DFT results

Formula  Symmetry  Case  Method  Result  observed
lonsdaleite Si  -  +2.4% (0001) biaxial strain  spline MEAM (force field)  volume 21 Å³/atom  unstrained Si (Fd-3m): volume 20.02 Å³/atom (298 K, diffraction)
Cs₄CdAsP  R3m, No. 160  -  r2SCAN  volume 47 Å³/atom  -
GaAlO₃  R3c, No. 161  -1.5% (10-10) biaxial strain  PET-OMAD-S (machine-learned potential)  volume 9 Å³/atom  -
4H-SiC  -  under uniaxial strain of +2.4% in the [1-100] direction  PW91  calculated smallest direct gap 3.273 eV  unstrained SiC (3C, F-43m): smallest direct gap 5.8 eV (X5v-X1c critical point transition, assigned with band calculation, reflectivity)
CrS₂  Fd-3m, No. 227  +3% (001) biaxial strain  PBEsol  density of states within about 0.4 eV of the Fermi level 0.685 states/eV per atom; spin polarisation near the Fermi level 77.72 %; largest spin moment on one atom 2.261 μB; energy relative to the unstrained cell 6.607 meV/atom; mean in-plane stress, positive in tension 1.922 GPa  -
K2Li8NbVO10  P1  -  HSE06  calculated band gap 3.8 eV  -
TaMn₃Zn₄  Cmmm, No. 65  +0.75% (100) biaxial strain  PBEsol  density of states within about 0.2 eV of the Fermi level 0.632 states/eV per atom; spin polarisation near the Fermi level -16.52 %; largest spin moment on one atom 2.859 μB; energy relative to the unstrained cell 0.363 meV/atom; mean in-plane stress, positive in tension 0.563 GPa  -
forsterite (Mg2SiO4)  Pnma  at 5 GPa  r2SCAN  electron effective mass 0.43 m_e  -
HfZrO₄  P-4m2, No. 115  +1.6% (110) biaxial strain  PBEsol  lowest optical phonon at the zone centre (negative if imaginary) 61.36 cm⁻¹; mean electronic relative permittivity 5.333  -
Sn3GeO4  P21  -3% biaxial strain in the (010) plane  rev-vdW-DF2  longest distance from Ge to its first shell of neighbours 1.959 Å; strain normal to the (010) plane 0.432 %  -
TiZrO4  P-4m2  -  HSE03  calculated smallest direct gap 3.644 eV  TiZrO4 (alloy, Pbcn): band gap 3.65 eV (diffuse reflectance at room temperature)
Cd₄HgS₅  Imm2, No. 44  +3% (001) biaxial strain  r2SCAN+rVV10  hole mass (harmonic mean over directions) 0.283 m_e; energy relative to the unstrained cell 5.367 meV/atom; mean in-plane stress, positive in tension 1.109 GPa  -